Simulation summary

Task: estimate the TPSS result for MnPtGa (space group No. 194) ((0001) biaxial strain, ε∥ = -2.4%, ε⊥ = 0).
Answer: magnetic moment 1.07 μB per atom
When unstrained MnPtGa (Ni2In type, P63/mmc) is measured, the saturation moment per atom is 1.05 μB (powder, magnetometry).

Q: What does rev-vdW-DF2 give for SnPtTe4 (space group No. 10) (uniaxial [010] strain of -2%)?
A: The density of states within about 0.2 eV of the Fermi level is 0.366 states/eV per atom.

Task: estimate the vdW-DF-C09 result for ReO3-type WO3 (uniaxial [110] strain of -2%).
Answer: lowest optical phonon at the zone centre (negative if imaginary) -260.0 cm⁻¹

Q: What does PET-MAD-S 1.6 (machine-learned potential) give for PdNiAs (space group No. 189) (uniaxial [11-20] strain of +3.6%)?
A: The energy relative to the unstrained cell is 5.336 meV/atom and the uniaxial stress, positive in tension is 3.356 GPa.

Task: estimate the HSE06@PBE result for MgCd3Se4 (space group No. 38) (uniaxial [100] strain of +3%).
Answer: calculated band gap 1.59 eV

Task: estimate the PBE+D3(BJ) result for purple plague (AuAl2).
Answer: density of states within about 0.2 eV of the Fermi level 0.300 states/eV per atom and mean Fermi velocity 10.98 10⁵ m/s

Q: What does SCAN give for simple cubic Bi?
A: The density of states within about 0.2 eV of the Fermi level is 0.524 states/eV per atom and the mean Fermi velocity is 17.70 10⁵ m/s.

Task: estimate the DFT-PBEsol result for CdTe (space group Fm-3m) (on the lattice of SnTe).
Answer: density of states at the Fermi level 0.582 states/eV per atom, mean Fermi velocity 4.587 10⁵ m/s, shear modulus (Hill average) 13.25 GPa, Young's modulus (Hill average) 34.05 GPa, elastic constant C11 41.77 GPa and elastic constant C12 18.65 GPa
In the lab, unstrained CdTe (F-43m) shows a shear modulus of 14 GPa (polycrystal, 298 K) and a Young's modulus of 37.3 GPa.

Task: estimate the PBE+D3(BJ) result for Sr4BiSb (space group No. 63).
Answer: calculated band gap 0.00 eV

Q: What does SevenNet-0 (machine-learned potential) give for LuLaSn6 (space group P4/mmm)?
A: The formation energy is -0.48 eV per atom.

Q: What does DFT-PBEsol give for Ba3ZrSn2O9 (space group No. 164)?
A: The electron effective mass is 0.31 electron masses.

Q: What does PBE+D3(BJ) give for BiTaC2 (space group P63mc)?
A: The volume is 18.6 Å³ per atom.

Task: estimate the DFT-PBEsol result for Ru2GeSi (space group No. 31) (-0.5% (001) biaxial strain).
Answer: lattice constant a 2.960 Å, lattice constant b 5.832 Å, lattice constant c 6.397 Å, density 9.110 g/cm³, mean distance to the nearest neighbour 2.449 Å and shortest distance from Ru to its first shell of neighbours 2.430 Å

Task: estimate the DFT-PBEsol result for GaBP2 (space group No. 156) (-1% (0001) biaxial strain) (remark: doubtful: the gap is so narrow that the bands may be crossed or inverted).
Answer: calculated band gap 0.12 eV

Q: What does optB88-vdW give for SrNbNi2Ga2 (space group Imm2) (at 0.5 GPa)?
A: The density of states within about 0.2 eV of the Fermi level is 0.686 states/eV per atom.

Q: What does DFT-PBEsol give for Mo?
A: The density of states within about 0.2 eV of the Fermi level is 0.619 states/eV per atom, the mean Fermi velocity is 7.944 10⁵ m/s, the shear modulus (Hill average) is 124.9 GPa, the Young's modulus (Hill average) is 326.1 GPa, the elastic constant C11 is 492.5 GPa and the elastic constant C12 is 172.9 GPa.
Measurements on Mo (Im-3m) find a shear modulus of 116 GPa (bcc), a Young's modulus of 324 GPa (bcc), a C11 of 460 GPa (bcc, single crystal, 298 K) and a C12 of 176 GPa (bcc, single crystal, 298 K).

Task: estimate the DFT-PBE result for W5Mo2 (space group No. 69) (+3% (001) biaxial strain).
Answer: density of states within about 0.2 eV of the Fermi level 0.512 states/eV per atom, energy relative to the unstrained cell 42.28 meV/atom and mean in-plane stress, positive in tension 13.20 GPa

Task: estimate the DFT-PBEsol result for InGaTeSe (space group P2/m) (+1.6% uniaxial strain along [001]).
Answer: calculated band gap 0.00 eV

Q: What does DFT-PBEsol give for Al4PAs3 (space group No. 8)?
A: The calculated band gap is 1.59 eV.

Task: estimate the PBE+D3(BJ) result for CdI2-type HfS2 (+1.12% [1-100]/[11-20] shear strain).
Answer: lowest optical phonon at the zone centre (negative if imaginary) 150.6 cm⁻¹

Task: estimate the DFT-PBEsol result for CdSiH3F3 (space group No. 47).
Answer: density of states within about 0.2 eV of the Fermi level 0.090 states/eV per atom

Task: estimate the DFT-PBEsol result for rhombohedral Sb (+1% (0001) biaxial strain).
Answer: strain normal to the (0001) plane -1.065 %

Task: estimate the HSE06@PBE result for Si2GeO6 (space group No. 21) (-1% (100) biaxial strain).
Answer: calculated smallest direct gap 6.688 eV

Task: estimate the DFT-PBEsol result for Sb2FeGaO6 (space group No. 146) (-3% (0001) biaxial strain).
Answer: volume 11.9 Å³ per atom

Q: What does DFT (LDA) give for GeBiSbTe4 (space group No. 160) (uniaxial [1-100] strain of -1.2%)?
A: The volume is 30.4 Å³ per atom.

Q: What does SevenNet-0 (machine-learned potential) give for Sc2TaNbO8 (space group No. 3) (uniaxial [001] strain of -0.75%)?
A: The energy relative to the unstrained cell is 0.407 meV/atom and the uniaxial stress, positive in tension is -1.434 GPa.

Task: estimate the DFT-PBE result for CuY3S3TeSe (space group No. 174).
Answer: electron effective mass 0.99 electron masses

Task: estimate the MEAM (force field) result for rock-salt TiN (space group Fm-3m) (-2.4% uniaxial strain along [111]).
Answer: volume 9.4 Å³ per atom
Experimentally, unstrained TiN (Fm-3m) has a volume of 9.51 Å³/atom (diffraction).

Task: estimate the DFT-HSE06 result for Ag6GeCrS8 (space group No. 6) (-1% (010) biaxial strain).
Answer: calculated band gap 0.71 eV

Task: estimate the DFT-PBE result for HfZr3S8 (space group No. 121).
Answer: lattice constant a 6.243 Å, lattice constant c 12.88 Å, density 4.690 g/cm³, mean distance to the nearest neighbour 2.517 Å, shortest distance from S to its first shell of neighbours 2.450 Å and longest distance from S to its first shell of neighbours 2.741 Å

Task: estimate the DFT-PBE result for MgHg3Ti2Se8 (space group No. 5).
Answer: calculated band gap 0.56 eV

Task: estimate the PBE+D3(BJ) result for Ga2TeSe (space group No. 187) (at 1 GPa).
Answer: lattice constant a 3.912 Å, lattice constant c 15.89 Å, density 5.457 g/cm³, mean distance to the nearest neighbour 2.500 Å, shortest distance from Se to its first shell of neighbours 2.515 Å and longest distance from Se to its first shell of neighbours 2.515 Å